First-principles data

When a (110) surface slab of GaZnSc<sub>2</sub> (ca. 9 Å thick, outermost gallium exchanged for aluminum) is calculated with HSE06 hybrid DFT, the density of states within about 0.2 eV of the Fermi level is 0.643 states/eV per atom.
When the (010) surface of Bi<sub>3</sub>SeS<sub>3</sub> (P2<sub>1</sub>/m, No. 11) (9.6 Å slab) is calculated with mBEEF, the density of states within about 0.2 eV of the Fermi level is 0.189 states/eV per atom.
We ran PET-OMat-S (machine-learned potential) on Pt<sub>8</sub>Sr<sub>2</sub>SbP<sub>11</sub> (P1, No. 1) and found that its volume is 18 Å³/atom.
We ran r2SCAN+rVV10 on a 2D slab of ZnSbI (Cmcm, No. 63) (thickness 1 layer) and found that its electron affinity is 4.0 eV.
When a 2D slab of antimonselite (Sb<sub>2</sub>Se<sub>3</sub>) (thickness 1 layer) is calculated with rev-vdW-DF2, the ionization energy is 5.4 eV. In the lab, Sb2Se3 (orthorhombic, Pbnm setting, Pnma) shows an ionisation energy of 5.13 eV ((100) face, XPS valence band edge and secondary electron cut-off).
When InAg<sub>4</sub> (I4/m, No. 87) is calculated with r2SCAN meta-GGA, the volume is 18 Å³/atom.
We ran DFT-LDA on the (010) surface of Ca<sub>4</sub>PBr<sub>5</sub> (C2/m, No. 12) (8.3 Å slab) and found that its electron affinity is 2.9 eV.
When the (11-20) surface of HgCd<sub>3</sub>S<sub>2</sub>Te<sub>2</sub> (P3m1, No. 156) (8.7 Å slab) is calculated with AM05, the electron affinity is 3.9 eV.
When the (110) surface of Cu<sub>2</sub>FeSc<sub>8</sub> (C2/m, No. 12) (13.4 Å slab) is calculated with BEEF-vdW, the density of states within about 0.2 eV of the Fermi level is 1.084 states/eV per atom.
When the (010) surface of Pd<sub>3</sub>Te<sub>2</sub> (Ibam, No. 72) (21.9 Å slab) is calculated with r2SCAN meta-GGA, the mean distance to the nearest neighbour is 2.655 Å, the distance between the film's outermost nuclei is 19.75 Å and the shortest distance between two atoms is 2.577 Å.
When Sc4BiTe3 (I4/mmm) is calculated with DFT (PBEsol), the energy of formation is -1.1 eV/atom.
We ran vdW-DF3-opt1 on the (100) surface of CoZrBC (P4/nmm, No. 129) (8.4 Å slab) (remark: doubtful: it includes the strain energy of another functional's geometry) and found that its surface energy is 3.2 J/m2.